Simulation summary

| Compound | Space group | System | Functional | Remark | Result | experiment |
|---|---|---|---|---|---|---|
| InPtTi | P6_3/mmc, #194 | - | PBEsol | - | lowest optical phonon at the zone centre (negative if imaginary) 60.76 cm⁻¹; resistivity from phonons at 300 K (in the basal plane) 56.85 μΩ cm; resistivity from phonons at 300 K (along c) 19.02 μΩ cm; electron-phonon coupling constant λ 0.592; electrons' mean free path at 300 K 3.650 nm | - |
| TaRhPt | P63/mmc | on the lattice of TaRhCo | r²SCAN | - | density of states within about 0.2 eV of the Fermi level 0.453 states/eV per atom | - |
| GePt2 | I4/mmm, #139 | - | r²SCAN | - | density 15.43 g/cm³; mean distance to the nearest neighbour 2.537 Å; lattice constant a 3.972 Å; lattice constant c 6.314 Å; mean distance from the Ge site to its 8 nearest neighbours 2.537 Å | - |
| orthorhombic B2Ru | - | +1.5% shear strain between [001] and [100] | WC | - | calculated band gap 0.00 eV | unstrained B2Ru (Pmmn): band gap = 0 eV (a metal, no gap) |
| Al5NiY | P4/mmm, #123 | - | PBEsol | - | density of states within about 0.2 eV of the Fermi level 0.328 states/eV per atom; shear modulus (Hill average) 70.78 GPa; Young's modulus (Hill average) 170.7 GPa; elastic constant C11 211.9 GPa; elastic constant C12 32.48 GPa; elastic constant C13 42.33 GPa | - |
| Fr2MnI2Cl4 | I4/mmm | +1% biaxial strain in the (001) plane | HSE06 | - | calculated band gap 1.08 eV | - |
| O8Ru3Zr | Immm, #71 | - | vdW-DF | doubtful: it includes the strain energy of another functional's geometry | formation energy -1.73 eV per atom | - |
| tetragonal scheelite BiO4V | I4_1/a, #88 | -2% biaxial strain in the (001) plane | HSE06 | - | calculated smallest direct gap 3.338 eV | - |
| Br2CsRb | R-3m, #166 | - | AFQMC | - | cohesive energy 3.110 eV/atom | - |
| GaAlAsSb | Pmm2 | at 4.5 GPa | LDA | - | volume 23.6 Å³ per atom | - |
| C3Si2 | I4_1/amd, #141 | - | HSE06 | - | formation energy 0.69 eV per atom | - |
| GeMg3N3 | R-3, #148 | - | PBEsol | - | static dielectric constant 13.2 | - |
| Al3Pd2Sr | P6/mmm, #191 | - | AM05 | - | formation energy -0.65 eV per atom | - |
| GeHfMo | Pnma, #62 | - | HISS | - | volume 16.8 Å³ per atom | - |
| Ba2HgO2Br2 | C2/m | +1.2% uniaxial strain along [001] | PBEsol | - | static dielectric constant 10.8 | - |
| Ag2MgSi2Y | P-3m1, #164 | - | SCAN | - | density of states within about 0.2 eV of the Fermi level 0.305 states/eV per atom | - |
| Ba2O4Pt | Cmmm, #65 | - | MACE-MPA-0 (machine-learned potential) | - | lowest optical phonon at the zone centre (negative if imaginary) 66.49 cm⁻¹ | - |
| Mo2NbTa | Fm-3m, #225 | - | rMS-RPBEl | - | mean Fermi velocity 7.651 10⁵ m/s; energy relative to the P4/mmm structure 0.71 meV/atom | - |
| As4CdGe2Sn | I-4, #82 | - | PBEsol | - | density of states within about 0.4 eV of the Fermi level 0.449 states/eV per atom; highest zone-centre vibration of the computed cell 236.5 cm⁻¹ | - |
| In2S | P-3m1, #164 | - | HSE12s | - | density of states within about 0.2 eV of the Fermi level 0.278 states/eV per atom; mean Fermi velocity 8.626 10⁵ m/s | - |
| HgS4Zn3 | Cm, #8 | at 0.5 GPa | HSE06 | without LO-TO splitting | highest zone-center phonon frequency 332 cm⁻¹ | - |
| AlRh2Zn | Fm-3m, #225 | -1% uniaxial strain along [001] | SOGGA11 | - | lowest optical phonon at the zone centre (negative if imaginary) 178.3 cm⁻¹ | - |
| IrRh3 | P-6m2, #187 | - | PBEsol | - | calculated band gap 0.00 eV | - |
| I6RbV | C2/m, #12 | - | WC | - | density of states within about 0.2 eV of the Fermi level 0.853 states/eV per atom; spin polarisation near the Fermi level 57.10 %; largest spin moment on one atom 1.184 μB | - |